paraguanajuatite (bismuth(III) selenide) by HSE06@PBE => calculated smallest valence-to-conduction band gap at the same k-point 0.518 eV [expt.: band gap = 0.2 eV (trigonal layered, optical measurement)]